First-principles data

At the DFT-HSE06 level, orthorhombic BN [Fmm2, No. 42] (+1% biaxial (010) strain at constant perpendicular cell length) shows a theoretical band gap Eg of 4.61 eV. Experiment gives unstrained BN (hexagonal (α-BN), P63/mmc) a band gap of 6.0 eV (approximate).
At the GW (G₀W₀@PBE) level, trigonal AlYScN3 [P3m1, No. 156] shows a theoretical band gap Eg of 1.03 eV.
According to DFT-PBE, double perovskite Ba2MgWO6 [Fm-3m] has a theoretical band gap Eg of 2.86 eV.
At the GW (G₀W₀@PBE) level, zinc-blende AlP [F-43m, No. 216] shows a theoretical band gap Eg of 2.24 eV. In experiments on AlP (F-43m), the band gap is 2.45 eV (300 K, indirect absorption edge).